DFT results

Gd4O3N2 (space group Cm) | DFT (PBE) | average volume per atom 16.6 Å³/atom
Ba2Co4Ge3As (space group Amm2, orthorhombic) | r2SCAN meta-GGA | average volume per atom 20.3 Å³/atom
Cs2HfI6 (space group Fm-3m) | HSE06 hybrid DFT | average volume per atom 47.1 Å³/atom [experimental value: volume = 43.46 Å³/atom (diffraction)]
GdRh3Si2 (space group Imma, orthorhombic) | r2SCAN meta-GGA | average volume per atom 15.8 Å³/atom
YNi4Hg (space group F-43m, cubic) | r2SCAN meta-GGA | average volume per atom 14.2 Å³/atom
Na2La2ZnO5 (space group P3m1) | HSE06 hybrid DFT | average volume per atom 15.4 Å³/atom
FeNbO4 (iron orthoniobate) (space group Pnc2, orthorhombic) | r2SCAN+rVV10 | average volume per atom 10.8 Å³/atom [experimental value: FeNbO4 (P2/c): volume = 10.82 Å³/atom (diffraction)]
Tl4Pb3P4S15 (space group P1, triclinic) | r2SCAN meta-GGA | average volume per atom 27.9 Å³/atom
Hg2ZnWO6 (space group R-3, rhombohedral) | r2SCAN meta-GGA | average volume per atom 12.0 Å³/atom
HfTaFe3Co (space group R3m) | r2SCAN meta-GGA | average volume per atom 13.8 Å³/atom
CuS2Br6 (space group P-1, triclinic) | r2SCAN+rVV10 | average volume per atom 27.2 Å³/atom
KMgNiF6 (space group P42/mmc, tetragonal) | r2SCAN+U | average volume per atom 13.2 Å³/atom
PdBrCl (space group P-1, triclinic) | rev-vdW-DF2 | average volume per atom 25.4 Å³/atom
Li2SiF6 (lithium fluorosilicate) (space group P321, trigonal) | r2SCAN meta-GGA | average volume per atom 9.6 Å³/atom
BaZnOS (space group Cmcm) | r2SCANh | average volume per atom 19.5 Å³/atom [experimental value: volume = 19.47 Å³/atom (240 K, diffraction)]
Mg(OH)2 (space group Fdd2) | r2SCAN+D3 | average volume per atom 7.2 Å³/atom [experimental value: Mg(OH)2 (P-3m1): volume = 8.15 Å³/atom (diffraction)]
LiTiMnH6 (space group P63mc, hexagonal), no spin | r2SCAN meta-GGA | average volume per atom 6.3 Å³/atom
Hg3AlBr4 (space group P-1) | r2SCAN+D4 | average volume per atom 31.9 Å³/atom
CeCrOsO6 (space group P-31c, trigonal) | r2SCAN+U | average volume per atom 12.3 Å³/atom
Ar2K2PtS2 (space group Cmmm, orthorhombic) | r2SCAN meta-GGA | average volume per atom 29.5 Å³/atom
Na9(N3)I8 (space group Immm, orthorhombic) | DFT (PBE) | average volume per atom 31.4 Å³/atom
RaPa2O6 (space group P-3m1) | r2SCAN meta-GGA | average volume per atom 15.3 Å³/atom
Li5Mn4O10 (space group P1, triclinic) | r2SCAN+U | average volume per atom 8.8 Å³/atom
Na2Cu5S5 (space group P63/mmc) | r2SCAN meta-GGA | average volume per atom 17.2 Å³/atom